First-principles data

At the GGA-PBEsol level, Zr2MnIn (P4/mmm) shows a softest optical mode frequency at q = 0 (negative if unstable) of 88.21 cm⁻¹.
At the GGA-PBEsol level, MnFe3Co3Pt (P4mm) (remark: not the ground state) shows a softest optical mode frequency at q = 0 (negative if unstable) of 111.5 cm⁻¹.
At the GGA-PBEsol level, Zr4Ti2WBi (Amm2) shows a softest optical mode frequency at q = 0 (negative if unstable) of 54.62 cm⁻¹.
According to GGA-PBEsol, InScSe2 (P4/mmm) has a softest optical mode frequency at q = 0 (negative if unstable) of 46.85 cm⁻¹.
At the SevenNet-l3i5 (machine-learned potential) level, WCo12 (Im-3) shows a softest optical mode frequency at q = 0 (negative if unstable) of 85.60 cm⁻¹.
According to MACE-MPA-0 (machine-learned potential), Sc3SiCP2N (Pm) has a softest optical mode frequency at q = 0 (negative if unstable) of 101.0 cm⁻¹.
At the PET-OMat-S (machine-learned potential) level, Ga2BP2As (I-4m2) shows a softest optical mode frequency at q = 0 (negative if unstable) of 78.76 cm⁻¹.
At the HISS level, LaPt3Ge (P4mm) shows a softest optical mode frequency at q = 0 (negative if unstable) of 65.84 cm⁻¹.
According to GGA-PBEsol, AgCd2InSe4 (I-42m) has a softest optical mode frequency at q = 0 (negative if unstable) of 33.51 cm⁻¹.
At the PET-OMAD-S (machine-learned potential) level, Sr4Pd2Au (R-3m) shows a softest optical mode frequency at q = 0 (negative if unstable) of 47.28 cm⁻¹.
At the r2SCAN+D3(BJ) level, C28H22O2S4 (P2_1/c) (at p = 4 GPa) shows a softest optical mode frequency at q = 0 (negative if unstable) of 11.14 cm⁻¹.
At the DFT-LDA level, LaCoPb (P4/nmm) shows a softest optical mode frequency at q = 0 (negative if unstable) of 31.53 cm⁻¹.
Measurements on MgWO4 (P2/c) find a refractive index of 2.0478 (at 633 nm, middle principal value, prism coupler). At the GGA-PBEsol level, wolframite-type MgWO4 (P2/c) shows a softest optical mode frequency at q = 0 (negative if unstable) of 100.7 cm⁻¹, a mean high-frequency relative permittivity of 4.429 and a long-wavelength refractive index n∞ averaged over polarisation directions of 2.104.
According to GGA-PBEsol, InTi4NiSe8 (F-43m) has a softest optical mode frequency at q = 0 (negative if unstable) of 70.13 cm⁻¹.
According to GGA-PBEsol, Hf2NbGe2 (P4/mbm) has a softest optical mode frequency at q = 0 (negative if unstable) of 85.88 cm⁻¹.
According to MACE-MPA-0 (machine-learned potential), MnRu2Zn (Fm-3m) (remark: not the ground state) has a softest optical mode frequency at q = 0 (negative if unstable) of 163.5 cm⁻¹.
According to SevenNet-0 (machine-learned potential), Nb2WTiO8 (Cmmm) has a softest optical mode frequency at q = 0 (negative if unstable) of -55.06 cm⁻¹.
At the SevenNet-l3i5 (machine-learned potential) level, Fe6GaSi (P-6m2) shows a softest optical mode frequency at q = 0 (negative if unstable) of 92.26 cm⁻¹.
According to r²SCAN, alpha-UCdO4 has a softest optical mode frequency at q = 0 (negative if unstable) of 94.24 cm⁻¹, a mean high-frequency relative permittivity of 6.385, a long-wavelength refractive index n∞ averaged over polarisation directions of 2.527 and an optical anisotropy Δn (ne − no) of -0.207.
According to MACE-MPA-0 (machine-learned potential), HfZr2CrN4 (C2) has a softest optical mode frequency at q = 0 (negative if unstable) of 86.29 cm⁻¹.
According to SevenNet-l3i5 (machine-learned potential), Ni3AuCu2Sn2 (Amm2) has a softest optical mode frequency at q = 0 (negative if unstable) of 62.06 cm⁻¹.
According to SevenNet-l3i5 (machine-learned potential), YLa2O4Cl (P4/mmm) has a softest optical mode frequency at q = 0 (negative if unstable) of -45.41 cm⁻¹.
At the GGA-PBEsol level, ordered IrGa0.2Al0.8 (P4/mmm) shows a softest optical mode frequency at q = 0 (negative if unstable) of 55.89 cm⁻¹.
At the SevenNet-0 (machine-learned potential) level, Cs2SrSnGeS4 (Cm) shows a softest optical mode frequency at q = 0 (negative if unstable) of -47.56 cm⁻¹.